- Ti₂HgC₂ in P4mm, -1.5% uniaxial strain parallel to [110]: LDA theoretical band gap 0.00 eV
- cubic perovskite lead metagermanate, -2% uniaxial strain parallel to [001]: HSE06 theoretical band gap 0.82 eV [experimental value: PbGeO3 (phase not stated): optical gap = 3.94 eV (powder, nanostructure, flower-like microstructures of nanorods 100-300 nm wide, optical absorption edge)]
- In₂AlGaN₄ in Pm: HSE06@PBE theoretical band gap 1.62 eV
- rutile SnO2 in P42/mnm, started as rutile: PBE0@PBE theoretical band gap 3.48 eV [experimental value: band gap = 3.6 eV (tetragonal)]
- AlSb (aluminum antimonide), -0.5% uniaxial strain parallel to [111]: GW (G₀W₀@PBE) (remark: doubtful: the k-points may have missed a band edge, or a crossing of bands) theoretical band gap 1.67 eV [experimental value: unstrained AlSb (zincblende, F-43m): band gap = 1.58 eV (300 K)]
- B₂PN, isolated sheet, +1.6% uniaxial strain along the shortest lattice vector, other dimensions fixed: HSE06 theoretical band gap 2.88 eV
- InGaAlSb₃ in P3m1: optB88-vdW theoretical band gap 0.00 eV
- Fe₅B₂Si in I4/mcm, +1.5% uniaxial strain parallel to [001]: PBE theoretical band gap 0.00 eV [experimental value: unstrained Fe5B2Si (I4/mcm): band gap = 0 eV (metallic, no gap)]
- zinc-blende cadmium sulfide, under biaxial strain of -1.5% in the (110) plane: PBEsol theoretical band gap 0.98 eV [experimental value: unstrained CdS (β, zincblende, F-43m): band gap = 2.5 eV]
- TiVSi₄ in Amm2: vdW-DF-cx theoretical band gap 0.00 eV
- Cd2MnSeTe2 in Imm2, -3% biaxial strain in the (001) plane: LDA theoretical band gap 0.20 eV
- wurtzite InP in P63mc, -3% biaxial strain in the (11-20) plane: HSE06@PBE theoretical band gap 1.54 eV [experimental value: InP (P63mc): band gap = 1.42 eV (nanostructure, 300 K, photoluminescence)]
- La₄HfTi₃O₁₄ in R3̄m, -3.6% (0001) biaxial strain, out-of-plane dimension fixed: r2SCAN theoretical band gap 3.67 eV
- Pb₃Si₃C₄Ge₂ in P3m1, -1% uniaxial strain parallel to [11̄00]: rev-vdW-DF2 theoretical band gap 0.00 eV
- Cd₅HgS₆ in P3m1, constrained to the Cd₅HgSe₆ lattice: LAK theoretical band gap 1.06 eV
- HfZrO₄ (HZO) in P4̄m2: HSE06@PBE theoretical band gap 6.29 eV
- h-TiAl₂, under biaxial strain of -3.6% in the (001) plane: r2SCAN theoretical band gap 0.00 eV
- Ta₃S₄ in C2/m, +2% uniaxial strain parallel to [100]: PBE theoretical band gap 0.00 eV
- CuInO₂ (copper indium oxide) in P3m1: r2SCAN+D3(BJ)-ATM theoretical band gap 0.00 eV
- PtNiGeSi in Pm, at 15 GPa: PBE theoretical band gap 0.00 eV
- InAs (indium arsenide), +0.75% uniaxial strain parallel to [111]: HSE06 theoretical band gap 0.35 eV [experimental value: unstrained InAs (F-43m): band gap = 0.35 eV (298 K)]
- HfZr₃N₄ in Cmmm, strained +1.12% in shear between [100] and [001]: optB88-vdW theoretical band gap 0.00 eV
- ZrTi₂N₃ in P2/m, [010] axis strained by +2.4%, remaining dimensions unchanged: PBEsol theoretical band gap 0.00 eV
- Zn₂In₂S₅, isolated sheet, +1% in-plane biaxial strain: PBE theoretical band gap 0.00 eV